formula; symmetry; case; functional; remark; result; experiment
Au2IrZn5; C2/m; neutral Au vacancy defect, supercell of 32 atoms; SOGGA; -; average DOS within approximately ±0.4 eV of the Fermi level 0.300 states/eV per atom; -
GaIrO4; I41md; neutral O self-interstitial, supercell of 24 atoms; hybrid DFT (HSE06); doubtful: the average over energy may be far from the value at the Fermi level itself, and can even change the other way; average DOS within approximately ±0.4 eV of the Fermi level 0.232 states/eV per atom; -
B3Be3F4LiO9Sr3; R3m; S atom occupying a F lattice site (3-fold site), 1-in-8 replacement; hybrid DFT (HSE06); -; "calculated widest band gap in the vicinity of the Fermi level 4.284 eV; calculated highest occupied to lowest unoccupied eigenvalue gap 0.699 eV; cell spin magnetic moment 1 μB; maximum site-projected spin moment 0.442 μB"; -
B2C2Sr; I4/mcm; (101) surface, thickness t = 8.9 Å; hybrid DFT (HSE06); -; E_vac − E_CBM 2.87 eV; -
La3O3S; R-3; -; hybrid DFT (HSE06); -; calculated E_g 0.90 eV; -
RhPdCuIn; F-43m; -; DFT (r2SCAN); -; lattice constant a 6.198 angstrom; -
Pt4S4Se3Te; Pm; neutral S-on-Pt antisite (site 2 of 4), 24-atom cell, from the pure elements; r2SCAN+D3(BJ)-ATM; doubtful: it includes the strain energy of another functional's geometry; formation energy 2.60 eV; -
CuMnSe2Tl; I-4m2; Al atom occupying a Mn lattice site, 1-in-5 replacement; DFT (r2SCAN); not the ground state; substitution energy E_sub 0.60 eV; -
CdPb4Te5; C2/m; (100) surface, thickness t = 15.4 Å; DFT (r2SCAN); -; E_vac − E_CBM 3.84 eV; -
NbPd14Au; P4/mmm; neutral Pd vacancy (site 1 of 5), 32-atom cell; DFT (PBEsol); -; average DOS within approximately ±0.4 eV of the Fermi level 1.117 states/eV per atom; -
Al7As4P3; P1; neutral As on the P site (site 3 of 3), supercell of 28 atoms; DD-RSH-CAM; -; "calculated widest band gap in the vicinity of the Fermi level 2.142 eV; calculated highest occupied to lowest unoccupied eigenvalue gap 2.142 eV"; -
AlNi; P-3m1; neutral Al on the Ni site (next to 3 Al and 9 Ni), supercell of 54 atoms; DFT (r2SCAN); doubtful; cell spin magnetic moment 9.738 μB; -
Ag4Pd3; Immm; (100) surface, thickness t = 7.0 Å; EAM (force field); -; specific surface energy 1.36 J m-2; -
AuLaPtSi2; P4/nmm; (100) surface, thickness t = 10.8 Å; AM05; doubtful: it includes the strain energy of another functional's geometry; specific surface energy 1.51 J m-2; -
BaZrIr; P4/nmm; (100) surface, 9.3 Å film; hybrid DFT (HSE06); -; average DOS within approximately ±0.2 eV of the Fermi level 0.821 states/eV per atom; -
Rh5Zn; -; (101)-oriented film, ~10 Å thick ({331} of the parent cubic lattice); DFT (PBEsol); -; calculated E_g 0.00 eV; -
γ-GaSe; R3m; Co substituting for Se (site 2 of 2), 1 in 14; TM; -; "calculated widest band gap in the vicinity of the Fermi level 0.354 eV; calculated highest occupied to lowest unoccupied eigenvalue gap 0.000 eV"; undoped GaSe (R3m): band gap = 2.1 eV (Photoluminescence)
Ba2LaRh; P4/nmm; (100) surface, thickness t = 8.2 Å; vdW-DF-cx; -; calculated E_g 0.00 eV; -
Ag8GaZn2; -; (001)-oriented film, thickness t ≈ 12 Å (ordered-cell indices), Li substitution at the outermost Ag sites; DFT-LDA; -; calculated E_g 0.00 eV; -
ordered GeS0.5Se0.25Te0.25; R3m; neutral S on the Se site, 32-atom supercell, referenced to the pure elements; DFT (PBEsol); doubtful: it relaxed to a cell whose proportions differ from the given one's by over 8%; formation energy -0.04 eV; -
I2O2Sr2Zn; I4/mmm; isolated sheet, 2-layer stack; HSE06+D3; -; cleavage energy 0.18 J m-2; -
As2Ba3Ca3P4; P-62m; neutral O in an interstitial position, 36-atom supercell, referenced to the pure elements; hybrid DFT (HSE06); doubtful: it includes the strain energy of another functional's geometry; formation energy -3.37 eV; -
β-Cu4Ti; -; (001) surface, thickness t = 6.4 Å; DFT (r2SCAN); -; "avg. NN distance r_NN 2.494 angstrom; film thickness t from the outermost nuclear positions 5.082 angstrom; minimum interatomic distance 2.460 angstrom"; -
Pd5SnTe2; -; neutral Te on the Pd site (12-fold site) in a sheet, supercell of 32 atoms; DFT (r2SCAN); -; "thickness between the outermost atoms 7.460 angstrom; avg. 1NN radial relaxation around the defect (+ outward, − inward) 0.078 angstrom; largest host-atom relaxation distance 0.167 angstrom"; -
Mg2Pd2Sc; P-3m1; (10-10) surface, thickness t = 11.7 Å; DFT (r2SCAN); -; average DOS within approximately ±0.2 eV of the Fermi level 0.448 states/eV per atom; -
Cr2Mn3NbRu6; C2/m; -; DFT (r2SCAN); -; "average DOS within approximately ±0.4 eV of the Fermi level 0.738 states/eV per atom; spin polarization near E_F 72.51 %; maximum site-projected spin moment 3.531 μB"; -
P2W; C2/m; neutral P vacancy defect (6-fold site), W-rich limit, 36-atom supercell; DFT (PBEsol); -; formation energy 1.78 eV; -
marcasite-type OsTe2; -; (010) surface, thickness t = 6.4 Å; DFT (r2SCAN); -; specific surface energy 1.10 J m-2; -
AgAl5; P3m1; neutral Al interstitial, 48-atom cell, Al-rich; DFT (r2SCAN); doubtful: the cell, or its vacuum, may be too small for this result; formation energy 2.31 eV; -
Sr2BiNbO6; R3; neutral O interstitial, 30-atom cell; DFT (r2SCAN); -; largest host-atom relaxation distance 1.240 angstrom; -
I6PbTh; P-31c; Se atom occupying an I lattice site, 1-in-24 replacement; DFT (PBEsol); -; "cell spin magnetic moment 1 μB; maximum site-projected spin moment 0.423 μB"; -
Mo6Ta9V; Cm; close dopant pair; DFT (r2SCAN); -; closest separation of the V atom pair 2.797 angstrom; -